With DFT-r2SCAN, we obtain for YMnZn in P6_3/mmc a net magnetization of 1.31 μB/atom. With DFT-PBE, we obtain for ZrGe in Fm-3m a ΔEf of -0.75 eV per atom. With DFT-r2SCAN, we obtain for ScZnAl in P6_3mc a net magnetization of 0.00 μB/atom. With DFT-r2SCAN, we obtain for Na2CuF5 in P4/m a highest magnetic moment on any atom of 1.14 Bohr magnetons, a magnetization of 0.00 T and a lowest energy among non-FM spin configurations, referenced to FM of -196 meV per magnetic atom. With DFT-HSE06, we obtain for Zn2P2S6 in C2/m a theoretical band gap Eg of 3.19 eV. In the lab, Zn2P2S6 (C2/m) shows an optical gap of 3.3 eV (taking the gap as direct, at room temperature, from a Tauc plot of absorption, on a single crystal). Calculations on Cs3Fe4O7(OH)·H2O in P1 with DFT-PBE yield a highest magnetic moment on any atom of 3.19 Bohr magnetons, a magnetization of 0.00 T and a lowest energy among non-FM spin configurations, referenced to FM of -677 meV per magnetic atom. With DFT-PBE, we obtain for LuPd3S4 in Pm-3n a net magnetization of 0.00 μB/atom. With r²SCAN+U, we obtain for CeMn3Ru4O12 in Im-3 a net magnetization of 0.45 μB/atom. With DFT-r2SCAN, we obtain for Pt3Ag3In8Al4 in P4/mmm a theoretical band gap Eg of 0.00 eV. With DFT-PBEsol, we obtain for LuO(OH) in Pnma a cell volume per atom of 10.2 A^3/atom. With HSEsol, we obtain for Cs7TlI8 in Fm-3m (no spin) a theoretical band gap Eg of 4.64 eV. With DFT-r2SCAN, we obtain for K2CdPb in Cmcm a net magnetization of 0.00 μB/atom. With DFT-r2SCAN, we obtain for NiSi in Pmmn a net magnetization of 0.00 μB/atom. Calculations on Tl2NiMnO6 in R-3 with r²SCAN+U yield a ΔEf of -1.22 eV per atom. With r²SCAN+rVV10, we obtain for PbSCl in C2/m a ΔEf of -0.92 eV per atom. Calculations on Ca2TiReO6 in P2_1/c (transition: Néel) with r²SCAN linear response yield a Weiss temperature from linear-response exchange parameters of -557 K.